formula; symmetry; system; functional; remark; result; observed
Ti3Te5; P-1, no. 2; neutral tellurium monovacancy (V_Te) (site 3 of 5), 32 atoms/cell; LDA; -; density of states within about 0.4 eV of the Fermi energy 0.849 states/eV per atom; -
ordered InP0.5Sb0.5(10-10); P-3m1, no. 164; 3.4 Å thin film; r2SCAN+D3(BJ); doubtful; density of states within about 0.2 eV of the Fermi energy 0.296 states/eV per atom; -
Y5Pd4Ga; P4/mmm, no. 123; -; PET-OMat-S (machine-learned potential); -; bulk elastic modulus 82 GPa; -
Ti2AgAl5; P4/mmm, no. 123; -; HSE03; -; density of states within about 0.4 eV of the Fermi energy 0.341 states/eV per atom; -
Pb4CdSe2Te3; Cm, no. 8; -; r2SCAN; -; "unit-cell parameter a 14.79 Å; unit-cell parameter b 4.452 Å; c lattice constant 10.92 Å; volumetric mass density 7.859 g/cm³; ⟨dNN⟩ 3.059 Å; β angle of the conventional unit cell 119.4 °"; -
Ca3CdZn2N2As2; Pm, no. 6; -; r2SCAN; doubtful: the cell and its end members may not have kept one structure; formation energy referenced to the P21/m phases of Ca2ZnNAs and Cd2ZnNAs -24.09 meV atom⁻¹; -
W2MoSe2Te4; P-6m2, no. 187; neutral selenium antisite on the tellurium site (Se_Te) (site 1 of 2), 36 atoms/cell; r2SCAN+rVV10; -; "avg. 1NN radial relaxation around the defect (+ outward, − inward) -0.048 Å; greatest distance moved by any host atom 0.048 Å"; -
CdAs2; Pna21, no. 33; -; PBEsol; -; theoretical band-gap energy 0.89 eV; CdAs2 (I4122): band gap = 1.0 eV (approximate value, crystalline)
Cs3MnF7; P4/mbm, no. 127; cesium-site strontium (Sr_Cs) (10-fold site), substituted fraction x = 1/12; PBEsol+U; -; "total magnetization of the cell 13 Bohr magnetons; maximum local spin moment 3.377 Bohr magnetons"; -
MnNi2S6; C2/m, no. 12; atomically thin sheet, 1L nanosheet; MS1; -; E_vac − E_VBM 5.86 eV; -
HfS3; P21/m, no. 11; -; r2SCAN+D3(BJ); -; "unit-cell parameter a 5.104 Å; unit-cell parameter b 3.595 Å; c lattice constant 8.968 Å"; a = 5.114, b = 3.608, c = 8.974 Å (monoclinic ZrSe3-type, powder XRD, on the paper's own axes)
ZrAuGa; P63mc, no. 186; -; PET-OMat-S (machine-learned potential); -; E_form -0.62 eV atom⁻¹; -
Ga3AlAs2Sb2; P1, no. 1; neutral gallium antisite on the arsenic site (Ga_As) (next to 1 Al and 3 Ga), 32-atom supercell, referenced to the pure elements; PET-OMat-S (machine-learned potential); -; E_form 1.58 eV; -
Ba2AgGa4Ge3; P-4m2, no. 115; neutral native gallium interstitial (Ga_i), 30-atom supercell, referenced to the pure elements; r2SCAN; -; E_form 1.41 eV; -
Cu8Sb; -; (110) film, about 11 Å thick; LDA; -; density of states within about 0.2 eV of the Fermi energy 0.291 states/eV per atom; -
Ti3Ga; -; (111) film, about 9 Å thick; HSE06; -; vacuum work function 4.32 eV; -